Simulation summary

| Compound | Symmetry | System | Method | Remark | Result | expt. |
|---|---|---|---|---|---|---|
| Sb4Ga2Se6Te3 | Cm | - | PBE+D3(BJ) | - | formation energy -0.26 eV/atom | - |
| rhombohedral InAl3O6 | No. 146 | neutral Al-site vacancy (site 2 of 3), 40-atom cell, from the pure elements | SevenNet-0 (machine-learned potential) | - | formation energy 11.31 eV | - |
| CuS2 | Pa-3 | (001) surface, 5.8 Å film | SevenNet-l3i5 (machine-learned potential) | - | surface energy 0.12 J/m2 | - |
| ilmenite NaBiO3 | R-3 | (11-20) surface, 5.6 Å film | hybrid DFT (HSE06) | - | electron affinity 5.31 eV | - |
| Hf2Pt2Se3S5 | - | 2D sheet | PET-MAD-S 1.6+D3(BJ) (machine-learned potential) | - | formation energy -1.03 eV/atom | - |
| monoclinic FeCoPtNi | No. 8 | - | DFT (PBEsol) | - | magnetic moment 1.32 μB/atom | Fe0.25Co0.25Ni0.25Pt0.25 (alloy, Fm-3m): saturation moment per atom 1.456 μB (50 K, isothermal magnetization curve) |
| Li2TaNbO6 | R-3 | - | DFT (PBEsol) | without LO-TO splitting | highest zone-center phonon 890 cm-1 | - |
| hexagonal Sc4InGa(11-20) surface | No. 187 | 9.9 Å film | DFT (PBEsol) | - | work function 3.28 eV | - |
| BaH2 | Pnma | (100) surface, 6.6 Å film | HSE06@PBE | - | calculated band gap 3.64 eV | - |
| YScF6 | Fm-3m | - | DFT-LDA | doubtful | electron effective mass 1.80 m_e | - |
| Zn2SO | P4/mmm | (110) surface, 7.1 Å film | revPBE | - | calculated band gap 0.62 eV | ZnO0.5S0.5 (alloy): band gap 2.6 eV (films by pulsed laser deposition and ALD) |
| rhombohedral Al4AsSb3(11-20) surface | No. 160 | 10.7 Å film | SCAN | doubtful: it includes the strain energy of another functional's geometry | surface energy 0.66 J/m2 | - |
| monoclinic WMoS4 | No. 8 | - | r²SCAN+D3(BJ) | - | volume 17.9 Å³/atom | - |
| anatase TiO2(110) surface | No. 141 | 4.0 Å film | WC | doubtful: it includes the strain energy of another functional's geometry | surface energy 1.53 J/m2 | TiO2 (anatase, I41/amd): mean surface energy 0.7 J/m² |
| trigonal Ga3AsSb2 | No. 156 | substitutional Se on the Sb site (site 2 of 2), 1 in 8 | WC | - | density of states within about 0.4 eV of the Fermi level 0.117 states/eV per atom | - |
| hexagonal BP | No. 194 | 2D sheet, 2 layers | DFT-LDA | - | ionization potential 5.37 eV | - |
| hcp Al(10-10) surface | No. 194 | 4.9 Å film | MS2 | - | work function 3.97 eV | Al (Fm-3m): work function 4.28 eV (clean metal electrode) |
| portlandite (CaH2O2) | - | 2D sheet, 3 layers | PBE+D3(BJ) | - | cleavage energy 0.53 J/m2 | - |
| BaSr2Sn3O9 | P-3m1 | - | DFT (PBE) | - | calculated band gap 0.76 eV | - |
| alpha-MgCl2 | No. 166 | 2D sheet, 2 layers | PBE+D3(BJ) | - | cleavage energy 0.20 J/m2 | - |
| monoclinic MnCo2ZnF8 | No. 6 | - | PBE+U | - | largest spin moment on one atom 4.709 μB | - |
| MnP-type NiSi(100) surface | No. 62 | 12.8 Å film | DFT (PBE) | - | work function 4.77 eV | NiSi (Pnma): work function 4.82 eV |
| Nb2GaC MAX phase | P63/mmc | P substituting for C, 1 in 8 | WC | - | density of states within about 0.4 eV of the Fermi level 0.466 states/eV per atom | - |
| CoNiSi4 | C2/m | (100) surface, 12.3 Å film | DFT (PBE) | doubtful: it includes the strain energy of another functional's geometry | surface energy 1.30 J/m2 | - |
| monoclinic HfSnGeSi3N8 | No. 6 | - | DFT (PBE) | - | electron effective mass 0.37 m_e | - |
| tetragonal HfTiN2(100) surface | No. 129 | 4.7 Å film | rev-vdW-DF2 | doubtful: it includes the strain energy of another functional's geometry | surface energy 3.15 J/m2 | - |
| tetragonal Al5P4As(100) surface | No. 82 | 8.7 Å film | HSE06@PBE | - | calculated smallest direct gap 1.547 eV | - |
| orthorhombic TaWMo(100) surface | No. 42 | 7.9 Å film | DFT-LDA | - | work function 4.37 eV | - |
| trigonal InGaSb2(11-20) surface | No. 156 | 6.7 Å film | DFT (PBE) | - | ionization potential 4.87 eV | - |
| monoclinic Na3BN2 | No. 14 | neutral B-site vacancy, 24-atom cell | revPBE | - | net spin moment of the cell 1 μB; largest spin moment on one atom 0.338 μB | - |
| awaruite (Ni3Fe) | - | (111) surface, 6.0 Å film | DFT-LDA | - | work function 5.45 eV | - |
| orthorhombic NiAl(001) surface | No. 59 | 10.2 Å film | PW91 | doubtful: it includes the strain energy of another functional's geometry | surface energy 1.16 J/m2 | - |